Simulation summary

Crystal & Space group & Case & Theory & Result & experimental value \\
\hline
ordered W$_{0.5}$Mo$_{0.5}$S$_{0.5}$Se$_{1.5}$ & P3m1, #156 & - & rVV10 & a-axis length 3.318 Å; c lattice constant 12.97 Å & - \\
PtSnS$_{2}$Se$_{2}$ & Pm, #6 & substitutional Sb impurity at the Se site (Sb$_{\mathrm{Se}}$) (next to 2 Pt and 1 Sn), site fraction 1/8 & PBE+D3(BJ) & a-axis length 5.178 Å; length of lattice vector b 3.775 Å; c lattice constant 6.477 Å; average distance from the dopant site to its 3 nearest neighbors 2.725 Å; relative change in volume per atom -1.131 % & - \\
Hf2ZrC3 & P-3m1 & - & DFT (PBEsol) & a-axis length 3.272 Å; c lattice constant 8.014 Å; density 10.82 g cm⁻³; avg. NN distance r$_{NN}$ 2.310 Å; shortest nearest-neighbor distance 2.305 Å & - \\
Hf2Zr3TiN6 & P3m1 & - & DFT (PBEsol) & a-axis length 3.170 Å; c lattice constant 15.53 Å & - \\
In$_{3}$P$_{2}$As & P3m1, #156 & substitutional Ru impurity at the In site (Ru$_{\mathrm{In}}$) (next to 1 As and 3 P), site fraction 1/12 & DFT (PBE) & a-axis length 4.240 Å; c lattice constant 10.30 Å; average distance from the dopant site to its 4 nearest neighbors 2.314 Å; relative change in volume per atom -2.882 % & - \\
tetragonal scheelite BiVO4 & I41/a & - & DFT (PBEsol) & a-axis length 5.112 Å; c lattice constant 11.57 Å; density 7.117 g cm⁻³; avg. NN distance r$_{NN}$ 1.843 Å; shortest nearest-neighbor distance 1.728 Å & a = 5.147, c = 11.722 Å (tetragonal scheelite type); BiVO4 (pucherite, Pbcn): density = 6.57 g/cm³ (calculated from X-ray cell) \\
Au2CuSn3 & Cmc21 & - & DFT-LDA & a-axis length 4.197 Å; length of lattice vector b 22.18 Å; c lattice constant 5.314 Å & - \\
MoSnS$_{4}$ & C2/m, #12 & - & PBE+D3(BJ) & a-axis length 23.80 Å; length of lattice vector b 3.338 Å; c lattice constant 6.220 Å; density 4.746 g cm⁻³; avg. NN distance r$_{NN}$ 2.441 Å; β angle of the conventional unit cell 103.8 deg & - \\
Si2SnGe & Pmm2 & - & r2SCAN meta-GGA & a-axis length 4.084 Å; length of lattice vector b 12.31 Å; c lattice constant 5.759 Å & - \\
ordered Mg$_{0.25}$Zn$_{0.75}$O & I$\bar{4}$2m, #121 & substitutional Ga impurity at the Zn site (Ga$_{\mathrm{Zn}}$) (site 2 of 2), site fraction 1/12 & DFT (PBE) & a-axis length 4.633 Å; c lattice constant 9.256 Å; average distance from the dopant site to its 4 nearest neighbors 1.916 Å; relative change in volume per atom 0.719 % & - \\
tetragonal PbTiO3 & P4mm & - & DFT (PBE) & a-axis length 3.842 Å; c lattice constant 4.759 Å; density 7.163 g cm⁻³; avg. NN distance r$_{NN}$ 1.993 Å; avg. distance from Pb to its 4 NNs 2.488 Å & a = 3.898, c = 4.151 Å (macedonite), density = 7.9 g/cm³ (single crystal) \\
Sc$_{4}$GeTe$_{7}$ & P$\bar{3}$m1, #164 & substitutional I impurity at the Te site (I$_{\mathrm{Te}}$) (site 4 of 4), site fraction 1/21 & r²SCAN+rVV10 & a-axis length 4.150 Å; c lattice constant 23.92 Å; average distance from the dopant site to its 6 nearest neighbors 3.179 Å; relative change in volume per atom 0.398 % & - \\
ordered Sn$_{0.75}$Si$_{0.25}$C & P$\bar{4}$3m, #215 & - & DFT (PBEsol) & a-axis length 4.858 Å & - \\
6H-carborundum & P6$_{3}$mc, #186 & - & DFT (PBEsol) & a-axis length 3.078 Å; c lattice constant 15.10 Å & a = 3.08 Å (wurtzite, 6-layer polytype, listed c/a implies six-layer (6H) cell) \\
Heusler SnAg$_{2}$Li & - & substitutional In impurity at the Sn site (In$_{\mathrm{Sn}}$), site fraction 1/8 & r2SCAN meta-GGA & a-axis length 6.615 Å; average distance from the dopant site to its 8 nearest neighbors 2.847 Å; relative change in volume per atom -0.367 % & - \\
ordered Sn$_{0.25}$Ge$_{0.25}$Si$_{0.5}$O$_{2}$ & Pm, #6 & - & r2SCAN meta-GGA & a-axis length 4.355 Å; length of lattice vector b 2.863 Å; c lattice constant 8.863 Å; β angle of the conventional unit cell 90.11 deg & - \\
InBi (indium monobismuthide) & P4/nmm, #129 & - & DFT (PBEsol) & a-axis length 4.873 Å; c lattice constant 4.910 Å & a = 5.015, c = 4.771 Å (B10) \\
Al$_{2}$NiNb & I$\bar{4}$m2, #119 & substitutional Ta impurity at the Nb site (Ta$_{\mathrm{Nb}}$), Ta doping level: 20% & DFT (PBEsol) & a-axis length 3.773 Å; c lattice constant 8.099 Å; average distance from the dopant site to its 12 nearest neighbors 2.720 Å; relative change in volume per atom 0.010 % & - \\
ordered Hf$_{0.5}$Zr$_{0.5}$ & R$\bar{3}$m, #166 & substitutional Sc impurity at the Hf site (Sc$_{\mathrm{Hf}}$), Sc doping level: 12.5% & DFT (PBE) & a-axis length 3.187 Å; c lattice constant 15.62 Å; average distance from the dopant site to its 12 nearest neighbors 3.196 Å; relative change in volume per atom 0.105 % & - \\
ordered In$_{0.75}$Ga$_{0.25}$Se$_{0.75}$S$_{0.25}$ & P3m1, #156 & - & PBE+D3(BJ) & a-axis length 3.933 Å; c lattice constant 16.28 Å & - \\
ScGaO3 & R3c & - & DFT (PBE) & a-axis length 5.229 Å; c lattice constant 13.96 Å; density 4.902 g cm⁻³; avg. NN distance r$_{NN}$ 1.980 Å; shortest nearest-neighbor distance 1.954 Å & - \\
Cu2AgSn & Fm-3m & - & r2SCAN meta-GGA & a-axis length 6.300 Å; density 9.393 g cm⁻³; avg. NN distance r$_{NN}$ 2.728 Å; avg. distance from Cu to its 8 NNs 2.728 Å & - \\
ordered Si$_{0.5}$Sn$_{0.5}$ & P3m1, #156 & substitutional Al impurity at the Si site (Al$_{\mathrm{Si}}$) (site 2 of 3), Al doping level: 16.7% & r2SCAN meta-GGA & a-axis length 4.252 Å; c lattice constant 10.57 Å; average distance from the dopant site to its 4 nearest neighbors 2.681 Å; relative change in volume per atom 1.609 % & - \\
AlZr$_{2}$ & I4/mcm, #140 & -0.8% biaxial strain in the (001) plane & DFT (PBEsol) & a-axis length 6.731 Å; c lattice constant 5.363 Å & unstrained AlZr2 (I4/mcm): a = 6.854, c = 5.501 Å (powder, X-ray diffraction) \\